Calculated properties

Na2Nb2SeS5 in Cm, no. 8 by DFT-r2SCAN => cell volume per atom 20.0 Å³ per atom
Ni3Al5 in C2/m, no. 12, +3% biaxial strain in the (001) plane, other dimensions held by DFT-PBEsol => calculated VBM–CBM gap 0.00 eV
Lu2CCl2 in R-3m, no. 166, -2% uniaxial strain along [1-100] by r2SCAN+D3(BJ) => cell volume per atom 19.9 Å³ per atom
WSe2 in P-6m2, no. 187 by DD-r2SCANH => calculated VBM–CBM gap 1.92 eV [experimental value: WSe2 (P-6m2): optical gap 1.66 eV (film, 1 layer, 300 K, micro-photoluminescence)]
WMoS3Se, sheet, +2% uniaxial strain in its plane, at right angles to a shortest lattice vector by DFT-HSE06 (remark: doubtful) => hole conductivity effective mass (directional harmonic mean) 0.424 m₀
Sr4AgAu2Bi in R-3m by SOGGA11 => mean density of states in a window of roughly ±0.2 eV centred on E_F 0.459 states/eV per atom
Nb3Pd4Si4 in Immm by DFT-PBEsol => formation energy -0.63 eV per atom
Fe2Pd3Ni3 in Pm, -0.75% biaxial strain in the (001) plane by EAM (force field) => elastic strain energy 0.940 meV per atom, ⟨σ_∥⟩ (tension positive) -1.137 GPa
Ru2CuAl6 in C2/m, C2/m order by DFT-PBEsol => mean density of states in a window of roughly ±0.4 eV centred on E_F 0.468 states/eV per atom, Voigt–Reuss–Hill shear modulus 40.62 GPa, E_VRH 109.1 GPa, highest zone-center phonon frequency of the computed cell 332.9 cm^-1, E − E(Immm ordering) -1.668 meV per atom, Voigt-Reuss-Hill Poisson ratio ν_VRH 0.343
KGdTe4 in P4/nbm, no. 125 by PBEsol+SOC => net spin moment 1.15 μB/atom
FrCrS2 in R-3m, spins parallel by DFT-PBEsol => net spin moment 0.75 μB/atom
Li2MoF6 in P312, no. 149, -1.5% biaxial strain in the (0001) plane by PET-OMat-S (machine-learned potential) => cell volume per atom 11.7 Å³ per atom [experimental value: unstrained Li2MoF6 (P42/mnm): volume 11.21 Å³/atom (diffraction)]